| compound | space group | case | theory | remark | result | expt. |
|---|---|---|---|---|---|---|
| β-lead dioxide | P4₂/mnm | -0.8% uniaxial strain along [110] | GGA-PBE | - | lowest optical phonon at the zone centre (negative if imaginary) 28.10 cm⁻¹ | - |
| GaAl2N3 | Cm | -3.6% uniaxial strain along [100] | GLLB-SC | - | calculated band gap 4.9 eV | GaAl2N3 (alloy, P63mc): band gap 4.87 eV (film, optical transmittance and reflectance) |
| antiperovskite SnCo₃C | - | no spin | WC | doubtful: it includes the strain energy of another functional's geometry | energy relative to the ferromagnetic start 10.46 meV per Co atom | - |
| MoWTe₄ | - | nanosheet | PBE0@PBE | - | electron affinity 3.1 eV | - |
| BaLiAs | P-6m2 | +2.4% biaxial strain in the (0001) plane, other dimensions held | GGA-PBE | without LO-TO splitting | highest zone-center phonon 307 cm⁻¹ | - |
| cobalt | Fm-3m | -2.4% biaxial strain in the (001) plane | EAM (force field) | - | volume 11 Å³ per atom | unstrained Co (Fm-3m): volume 11.13 Å³/atom (291 K, diffraction) |
| Ge₂Bi₂Te₅ | Cm | -3% uniaxial strain along [010] | GGA-PBEsol | - | lattice constant a 13.62 Å; lattice constant b 5.915 Å; lattice constant c 9.583 Å; density 7.252 g/cm³; mean distance to the nearest neighbour 2.856 Å; shortest distance from Te to its first shell of neighbours 2.742 Å | unstrained Ge2Bi2Te5 (trigonal, P-3m1): density 7.17 g/cm³ (293 K, calculated from lattice parameters) |
| TiZrSr₂O₆ | I4/m | +1% uniaxial strain along [001] | r²SCAN | - | mean transverse strain -0.287 % | - |
| WMo3O12 | Pm | -1% biaxial strain in the (001) plane | HSE06@PBE | - | calculated smallest direct gap 3.672 eV | - |
| TiHfMg₄O₈ | P222₁ | - | r²SCAN | doubtful | hole mass (harmonic mean over directions) 1.420 m_e | - |
| MoWSSe₃ | P3m1 | +1% uniaxial strain along [11-20] | LDA | doubtful | electron effective mass 0.55 electron masses | - |
| AlCuAuNi | F-43m | - | GGA-PBE | - | density of states within about 0.2 eV of the Fermi level 0.436 states/eV per atom; mean Fermi velocity 7.899 10⁵ m/s | - |
| Cd2Mg2S3Te | P3m1 | - | GGA-PBEsol | - | electron effective mass 0.15 electron masses | - |
| Pt4Au3 | R3m | - | PET-OMat-S (machine-learned potential) | - | lowest optical phonon at the zone centre (negative if imaginary) 18.27 cm⁻¹ | - |
| GaTlNi₂O₅ | Cmcm | - | PBE+U | - | formation energy -1.4 eV per atom | - |
| W₂HfCN₂ | P3m1 | on the lattice of HfNb2CN2 | r²SCAN | - | density of states within about 0.2 eV of the Fermi level 0.483 states/eV per atom | - |
| ZnLu₂S₄ | Fd-3m | on the lattice of Lu2CdS4 | MACE-MPA-0 (machine-learned potential) | - | longitudinal speed of sound in a polycrystal 4.044 km/s; transverse speed of sound in a polycrystal 2.353 km/s; elastic Debye temperature 266.9 K | - |
| MoWTaN₃ | P3m1 | +2% biaxial strain in the (0001) plane | PET-MAD-S 1.6 (machine-learned potential) | - | energy relative to the unstrained cell 14.39 meV/atom; mean in-plane stress, positive in tension 11.04 GPa | - |
| Y2Sc5InN8 | Cmmm | - | LDA | - | calculated band gap 0.4 eV | - |
| BaMnPbSb | Imm2 | - | GGA-PBE | - | formation energy -0.3 eV per atom | - |
| Sn₂SiGeO₈ | Immm | - | r²SCAN | - | energy relative to the Imm2 order 0.813 meV/atom | - |
| ZnNb2Se6 | P42/mnm | at 2 GPa | GGA-PBE | - | change in volume -2.724 % | - |
| cristobalite-like boron phosphate | - | +1.5% biaxial strain in the (001) plane | r²SCAN | - | energy relative to the unstrained cell 0.794 meV/atom; mean in-plane stress, positive in tension 1.343 GPa | - |
| GeSi₂N₄ | P2₁/m | +1% biaxial strain in the (100) plane | GGA-PBE | - | lattice constant a 7.763 Å; lattice constant b 3.013 Å; lattice constant c 7.897 Å; density 3.840 g/cm³; mean distance to the nearest neighbour 1.763 Å; shortest distance from N to its first shell of neighbours 1.741 Å | - |
| cubic perovskite barium titanate | - | - | GGA-PBE | - | shear modulus (Hill average) 106.4 GPa; Young's modulus (Hill average) 261.8 GPa; elastic constant C11 279.6 GPa; elastic constant C12 102.8 GPa; elastic constant C44 120.4 GPa | Young's modulus 120 GPa (cubic, ceramic, above Tc), C11 214 GPa (cubic), C12 140 GPa (cubic), C44 119 GPa (cubic); BaTiO3 (tetragonal, P4mm): shear modulus 67 GPa (polycrystal, 293 K) |
| ZrSSe | - | sheet | GGA-PBEsol | doubtful | electron affinity 5.2 eV | - |
| PbZrBa₂O₆ | P4/mmm | - | PET-MAD-S 1.6 (machine-learned potential) | - | bulk modulus 135 GPa | - |
| Al₅WTi₂ | Pmm2 | +2% biaxial strain in the (001) plane | GGA-PBEsol | - | lattice constant a 3.910 Å; lattice constant b 4.130 Å; lattice constant c 7.762 Å; density 5.490 g/cm³; mean distance to the nearest neighbour 2.704 Å; shortest distance from Al to its first shell of neighbours 2.671 Å | - |
| AlInSc₂N₄ | P2/m | - | GGA-PBEsol | doubtful | hole mass (harmonic mean over directions) 0.447 m_e | - |
| Bi2Al2As3I3 | - | sheet | HSE | - | calculated smallest direct gap 1.466 eV | - |
| Sn₂Ge₂SSe₃ | R-3m | - | PET-MAD-S 1.6 (machine-learned potential) | - | elastic constant C44 46.53 GPa; Poisson's ratio (Hill average) 0.265; longitudinal speed of sound in a polycrystal 4.162 km/s; transverse speed of sound in a polycrystal 2.355 km/s; elastic Debye temperature 269.7 K | - |
| TaMoS2Se2 | - | sheet | revPBE | - | density of states within about 0.2 eV of the Fermi level 0.486 states/eV per atom | - |